Calculated properties

## hexagonal-diamond germanium [P6₃/mmc], under biaxial strain of -2.4% in the (101̄0) plane
SCAN results
volume: 22.1 Å³/atom
expt.: unstrained Ge (Fd-3m): volume = 22.64 Å³/atom (298 K, diffraction)

## ScAsSe₂Te₂ [P6̄m2]
PBE+D3(BJ) results
lattice constant a: 3.769 Å
lattice constant c: 12.12 Å
density: 5.934 g/cm³
mean distance to the nearest neighbour: 2.787 Å

## cadmium indium telluride [Fmm2]
LDA results
remark: doubtful: it includes the strain energy of another functional's geometry
energy relative to the I-4 order: 1.794 meV/atom

## ordered MoS₀.₂₅SeTe₀.₇₅ [P3m1], under biaxial strain of +3% in the (0001) plane
r²SCAN+rVV10 results
remark: without LO-TO splitting
highest zone-center phonon: 388 cm-1